We ran r2SCAN+rVV10 on Sb4Te3 in R-3m and found that its lattice constant a is 4.301 Å and its lattice constant c is 84.56 Å. In the lab, Sb4Te3 (R-3m) shows a = 4.275, c = 83.564 Å (293 K, diffraction).
When Ga on the Al site (next to 4 Al and 8 Pt) in Al3CuPt4 in C2/m, #12 (sublattice concentration 1/12) is calculated with r²SCAN, the lattice constant a is 5.633 Å, the lattice constant b is 5.632 Å, the lattice constant c is 7.632 Å, the mean distance from the doped site to its 12 nearest neighbours is 2.706 Å and the change in volume per atom is 0.152 %.
When AlGa5As2Sb4 in Cm, #8 is calculated with r²SCAN, the lattice constant a is 15.72 Å, the lattice constant b is 4.222 Å and the lattice constant c is 10.08 Å.
When VMoSe2Te2 in P-6m2, #187 is calculated with r2SCAN+D3(BJ), the lattice constant a is 3.449 Å and the lattice constant c is 13.29 Å.
We ran r²SCAN on AgLaBaS3 in C2/m, #12 and found that its lattice constant a is 18.15 Å, its lattice constant b is 4.214 Å and its lattice constant c is 8.642 Å.
We ran r²SCAN on NiCo5NbTa in P4/mmm, #123 (remark: doubtful: a missing or small moment may come from starting with too little spin, or none) and found that its lattice constant a is 3.629 Å and its lattice constant c is 7.118 Å.
When Ni2CoFe in P-3m1, #164 is calculated with r²SCAN, the lattice constant a is 2.488 Å, the lattice constant c is 8.127 Å, the density is 8.852 g/cm³, the mean distance to the nearest neighbour is 2.477 Å and the shortest distance between two atoms is 2.473 Å.
We ran r2SCAN+rVV10 on Cu on the Sn site (6-fold site) in Sn3O4 in P21/c, #14 (sublattice concentration 1/12) and found that its lattice constant a is 7.874 Å, its lattice constant b is 4.742 Å, its lattice constant c is 5.778 Å, its mean distance from the doped site to its 6 nearest neighbours is 2.013 Å and its change in volume per atom is -4.849 %.
We ran r²SCAN on Al on the Si site (site 1 of 3) in GaPt3Sr2Si4 in C222, #21 (sublattice concentration 1/12) and found that its lattice constant a is 6.033 Å, its lattice constant b is 6.062 Å, its lattice constant c is 10.18 Å, its mean distance from the doped site to its 4 nearest neighbours is 2.513 Å and its change in volume per atom is 0.469 %.
We ran r²SCAN on Ga on the Mg site in Mg2Si in Fm-3m, #225 (sublattice concentration 1/16) and found that its lattice constant a is 6.310 Å, its mean distance from the doped site to its 4 nearest neighbours is 2.689 Å and its change in volume per atom is -0.878 %.
We ran r²SCAN on Fe on the Ir site in Rh3Ir3Mo2 in P-6m2, #187 (sublattice concentration 1/9) and found that its lattice constant a is 5.469 Å, its lattice constant c is 4.358 Å, its mean distance from the doped site to its 12 nearest neighbours is 2.695 Å and its change in volume per atom is -0.604 %.
We ran r²SCAN on Fe substituting for Mn in Y2MnSe4 in I41/amd (1 in 4) and found that its lattice constant a is 8.184 Å, its lattice constant c is 11.52 Å, its mean distance from the doped site to its 4 nearest neighbours is 2.519 Å and its change in volume per atom is -0.648 %.
We ran r²SCAN on AlInAsSb in Cm, #8 and found that its lattice constant a is 28.32 Å, its lattice constant b is 4.332 Å and its lattice constant c is 7.516 Å.
When V2Sr3O8 in R-3m, #166 is calculated with r²SCAN, the lattice constant a is 5.618 Å, the lattice constant c is 20.17 Å, the density is 4.453 g/cm³, the mean distance to the nearest neighbour is 1.889 Å and the mean distance from V to its 4 nearest neighbours is 1.712 Å. In the lab, it shows a = 5.62, c = 20.113 Å (powder, 295 K, X-ray diffraction).
We ran r²SCAN on ZnNi7 in Fm-3m, #225 and found that its lattice constant a is 7.005 Å.
We ran PBEsol on Mo on the Fe site (site 1 of 4) in Ni4PdFe4Mn in P4mm, #99 (dopant: Mo, 12.5%) and found that its lattice constant a is 2.524 Å, its lattice constant c is 18.00 Å, its mean distance from the doped site to its 12 nearest neighbours is 2.535 Å and its change in volume per atom is 0.407 %.